First-principles data

compound, space group, case, theory, remark, atomic volume [Å3/atom], experiment
NiCuRu2, P2/m, at 5 GPa, r²SCAN, -, 12.2, -
CaCuO2, P4/mmm, +3.6% biaxial strain in the (001) plane, MACE-MPA-0 (machine-learned potential), -, 12.8, -
CoLaPS, P4/nmm, -, MACE-MPA-0 (machine-learned potential), -, 18.3, -
SnPbCu2Te4, I-4, -, PBE+D3, -, 33.2, -
YbTe, Fm-3m, -, MACE-MPA-0 (machine-learned potential), -, 31.8, volume 32.25 Å³/atom (diffraction)
CoAgO2, R-3m, under uniaxial strain of +1.5% in the [0001] direction, PBE+U, -, 11.3, -
MoTiGe4, P2/c, -, BLYP, -, 17.2, -
Mo2S3Se, P3m1, -, rev-vdW-DF2, -, 18.5, -
BeO, P42/mnm, "biaxial ε∥ = +2%, (001) plane", PBE, -, 7.5, unstrained BeO (P42/mnm): volume 6.97 Å³/atom (diffraction)
NiO, Fm-3m, -, PBE, doubtful, 9.0, volume 9.08 Å³/atom (diffraction)
GeScInSe4, I-4m2, under uniaxial strain of -3% in the [001] direction, PBEsol, -, 22.9, -
SnIn2Pd9, P-3m1, -, PET-OMat-S (machine-learned potential), -, 16.5, -
Mn2Li3NaF12, P-3, -, PBE+U, -, 11.7, -
KLaHfTiO6, F-43m, at 12 GPa, PBEsol, -, 11.9, -
CuAu-ordered Ga2AsSb, P-4m2, -, PBEsol, -, 25.6, -
AlIn4BN6, P3m1, -, r²SCAN, -, 13.2, -
Al5GaSb6, Pm, -, PBEsol, -, 29.2, -
PbTiO2S, Amm2, at 12 GPa, CHGNet 0.3.0 (machine-learned potential), -, 14.5, -
Ti3Lu4O12, R-3, "biaxial ε∥ = -2%, (0001) plane", r²SCAN, -, 11.0, -
TiZrCaSrO6, P4/n, -, rigid-ion Morse (force field), -, 12.7, -
NbO2, I41/amd, -, PBEsol, -, 11.6, NbO2 (I41/a): volume 11.68 Å³/atom (diffraction)
GaSe, Fm-3m, -, PBE+D4, -, 20.1, GaSe (P63/mmc): volume 24.24 Å³/atom (diffraction)
Co2IrRu, C2/m, under uniaxial strain of +0.8% in the [010] direction, PET-OMat-S (machine-learned potential), -, 12.7, -
PbTiS2Se2, P3m1, -, rev-vdW-DF2, -, 23.2, -